DFT results

gallium(III) nitride, (0001)-plane biaxial strain: +3%, cell clamped out of plane by GW (G0W0@PBE) → theoretical electronic band gap 2.23 eV; vs observed: unstrained GaN (wurtzite, P63mc): band gap 3.4 eV (optical)
CaMg [R-3m], R-3m ordered phase by MS2 → theoretical electronic band gap 0.00 eV
Ca3TiCAs2 [P-6m2] by PBEsol → E_f -0.42 eV atom⁻¹
La5Si3 [I4/mcm] by PBE → E_f -0.61 eV atom⁻¹
YSc2GaN4 [P2/m] by PBEsol → B0 191 GPa
DyV2B2 [Fddd] by PBE → E_f -0.14 eV atom⁻¹
ZrHfCN [Cm], under biaxial strain of +3% in the (010) plane by CHGNet 0.3.0 (machine-learned potential) → average volume per atom 12.8 Å^3/atom
β-tin [I41/amd] by PBEsol → electronic DOS in a window of about ±0.2 eV centered on the Fermi energy 0.463 states/eV per atom, average Fermi velocity 12.98 10⁵ m/s
MgZnNBr [R3m], at 0.5 GPa by LDA → hole effective mass mh* harmonically averaged over directions 0.667 mₑ
cuprous aluminate [P3m1] by PBEsol (remark: doubtful) → electronic DOS in a window of about ±0.2 eV centered on the Fermi energy 0.295 states/eV per atom
hafnium germanate [Cmmm] by PBEsol → B0 228 GPa; vs observed: HfGeO4 (I41/a): bulk modulus 242 GPa (high-pressure angle-dispersive powder X-ray diffraction)
tetragonal PTO [P4mm] by PBE → single-crystal elastic constant C33 45.25 GPa, single-crystal elastic constant C44 34.12 GPa, Poisson's ratio from the Hill-averaged bulk and shear moduli 0.250, longitudinal acoustic velocity (polycrystalline average) 4.009 km/s, polycrystalline shear wave velocity 2.313 km/s, Debye temperature (elastic) 316.9 K; vs observed: C33 66 GPa (tetragonal), C44 69 GPa (tetragonal), Poisson's ratio 0.2 (tetragonal perovskite), Debye temperature 337 K (polycrystal, calorimetric, specific heat)
Hf2TiCN2 [Imm2] by PET-OMat-S (machine-learned potential) → lowest ω_opt(Γ) (< 0 if imaginary) 134.9 cm^-1
gallium(III) oxide [Ia-3] by PBE → average volume per atom 10.4 Å^3/atom; vs observed: Ga2O3 (C2/m): volume 10.44 Å³/atom (273 K, diffraction)
Sn3SSe2 [P-3m1], on the lattice of Pb3SSe2 by PBEsol → B0 41 GPa
CsMn2B2 [I4/mmm] by BLYP → net magnetization 0.70 Bohr magnetons per atom
zinc(II) oxide by r²SCAN → average volume per atom 11.8 Å^3/atom; vs observed: volume 11.90 Å³/atom (298 K, diffraction)
TiHfCN [P4/mmm] by PBEsol → electronic DOS in a window of about ±0.2 eV centered on the Fermi energy 0.292 states/eV per atom, average Fermi velocity 6.734 10⁵ m/s
Sn2OF2 [C2/m], -2.25% strain along the [001] axis, no transverse cell relaxation by HSE06@PBE (remark: doubtful: the k-points may have missed a band edge, or a crossing of bands) → theoretical electronic band gap 3.13 eV
Hf2ZrCN [R3m], under biaxial strain of -1.5% in the (0001) plane by r²SCAN → electronic DOS in a window of about ±0.2 eV centered on the Fermi energy 0.675 states/eV per atom, strain energy Es 8.789 meV/atom, average in-plane stress (tensile positive) -6.274 GPa
ordered PbS0.25Se0.75 [P4/mmm] by vdW-DF → average volume per atom 31.7 Å^3/atom
Ni4ZnO5 [Immm] by PBEsol → a 2.933 Å, b-axis length 4.187 Å, c 14.60 Å, calculated density 7.040 g/cm3, mean nearest-neighbour distance 2.054 Å, shortest center-to-vertex distance in the Ni coordination polyhedron 2.039 Å
Fe3PbSeO8 [Fdd2] by PBE+U → maximum site-projected spin moment 4.210 μB
PtAgCu4 [Pm], (001)-plane biaxial strain: +1%, cell clamped out of plane by PBEsol → theoretical electronic band gap 0.00 eV